formula & space group & system & method & remark & result & measured \\
\hline
Rb$_2$NaInF$_6$ & I4/m & - & LDA & without LO-TO splitting & highest zone-center phonon frequency 531 cm-1 & - \\
Zn$_2$Cd$_2$STe$_3$ & C2 & - & r²SCAN & - & static dielectric constant 11 & - \\
MgZnTe2 & P-4m2 & +2.4% uniaxial strain along [001] & GGA-PBEsol & without LO-TO splitting & highest zone-center phonon frequency 274 cm-1 & - \\
Na2BaSrP2 & P-4m2 & - & GGA-PBEsol & - & static dielectric constant 11 & - \\
BeZnS2 & P-4m2 & - & PET-OMat-S (machine-learned potential) & - & volume 17 Å³/atom & - \\
ZrGeO$_4$ (zirconium germanate) & I4$_1$/a & - & GGA-PBEsol & - & static dielectric constant 19 & - \\
CsAuZnTe$_2$ & Cmme & - & r²SCAN & - & volume 35 Å³/atom & - \\
Sn$_3$Ge$_8$Pb & P3m1 & (11$\bar{2}$0) biaxial strain, ε$_∥$ = -2.25%, ε$_⊥$ = 0 & GGA-PBEsol & - & lowest optical phonon at the zone centre (negative if imaginary) 20.51 cm⁻¹ & - \\
Cd$_7$S$_4$Se$_3$ & Imm2 & - & r2SCAN+D4 & - & volume 27 Å³/atom & - \\
ZnCd$_3$STe$_3$ & R3m & - & PET-OMat-S (machine-learned potential) & - & formation energy -0.5 eV/atom & - \\
LiAgCdSiSe3Te & P1 & - & SevenNet-l3i5 (machine-learned potential) & - & transverse speed of sound in a polycrystal 1.579 km/s; elastic Debye temperature 175.9 K & - \\
Ba$_2$MnTeO$_6$ & Fm$\bar{3}$m & - & HSE06 & not the ground state & lattice constant a 8.220 Å; density 6.617 g/cm³; mean distance to the nearest neighbour 2.150 Å; shortest distance from Mn to its first shell of neighbours 2.181 Å; longest distance from Mn to its first shell of neighbours 2.181 Å & a = 8.211 Å (100 K, neutron powder diffraction) \\
TaV & P4/mmm & 3 + 3 superlattice & GGA-PBEsol & - & resistivity from phonons at 300 K (in the basal plane) 24.22 μΩ cm; resistivity from phonons at 300 K (along c) 38.99 μΩ cm; electron-phonon coupling constant λ 1.232; electrons' mean free path at 300 K 2.007 nm & Ta0.5V0.5 (alloy, Im-3m): electron–phonon coupling constant = 0.558 (by McMillan's formula, McMillan formula) \\
In$_2$Al$_4$P$_3$As$_3$ & P3m1 & (0001) in-plane biaxial strain of -2% & r²SCAN & - & calculated band gap 0.8 eV & - \\
RuScSr$_{2}$O$_{6}$ & Fm-3m, #225 & - & HSE06 & not the ground state; without LO-TO splitting & highest zone-center phonon frequency 849 cm-1 & - \\
Y$_3$Sc$_2$Ga$_2$N$_7$ & R$\bar{3}$m & - & GGA-PBEsol & - & formation energy -1.3 eV/atom & - \\
rock-salt TaC & Fm-3m & -1.5% biaxial strain in the (110) plane & LDA & - & lowest optical phonon at the zone centre (negative if imaginary) 576.7 cm⁻¹ & - \\
Sc$_3$Ru$_2$Ni & P4/mmm & - & r2SCAN+rVV10 & - & volume 16 Å³/atom & - \\
PdSe$_2$ (palladium diselenide) & P2$_1$/c & P = 1 GPa & HSE06 & - & calculated band gap 0.0 eV & PdSe2 (Pbca) at ambient pressure: band gap = 0.4 eV (thermal gap) \\
La6Al2CO & Fm-3m & - & GGA-PBEsol & doubtful: the cell and its end members may not have kept one structure & energy of mixing from La3AlC and La3AlO in the Pm-3m structure -33.82 meV/atom & - \\
NiRh$_3$Al$_6$ & Amm2 & - & LDA & - & density of states within about 0.4 eV of the Fermi level 0.419 states/eV per atom & - \\
LaAuGa$_3$ & I4mm & - & MACE-MPA-0 (machine-learned potential) & - & volume 21 Å³/atom & - \\
Nb$_4$W$_2$Mo$_3$ & P$\bar{3}$m1 & - & HSE06 & - & density of states within about 0.2 eV of the Fermi level 0.456 states/eV per atom & - \\
Na$_5$Li$_3$S$_4$ & Pm & - & HSE06 & - & volume 19 Å³/atom & - \\
Cu2Al2SeS3 & C2 & - & SevenNet-0 (machine-learned potential) & - & transverse speed of sound in a polycrystal 2.732 km/s; elastic Debye temperature 338.9 K & - \\
MgScInAl & Pmmm & - & OFR2 & - & volume 20 Å³/atom & - \\
K$_2$CuCl & Cmcm & - & r²SCAN & - & density 2.280 g/cm³; mean distance to the nearest neighbour 2.940 Å; lattice constant a 4.620 Å; lattice constant b 25.74 Å; lattice constant c 4.342 Å; mean distance from the Cl site to its 6 nearest neighbours 3.159 Å & - \\
AcLu$_3$O$_4$Se$_2$ & Cm & - & r²SCAN & - & mean distance from Ac to its 4 nearest neighbours 2.474 Å; mean distance from Lu to its 4 nearest neighbours 2.255 Å & - \\
InAlS2 & C2/c & - & HSE06 & - & volume 26 Å³/atom & - \\
InAl$_3$P$_3$Sb & Pmm2 & - & HSE06 & doubtful: it includes the strain energy of another functional's geometry & formation energy -0.5 eV/atom & - \\
Cu$_2$PtNi & Pmmm & in the unit cell of Ru$_2$PtNi & PBEsol+DMFT & - & largest lasting moment of a d shell in the paramagnet 0.521 μB; largest instantaneous moment of a d shell 1.026 μB; mass enhancement of the quasiparticles 1.961 & - \\
Hf$_2$Pd$_3$Pt$_3$ & Fmmm & - & HSE06 & - & formation energy -1.2 eV/atom & - \\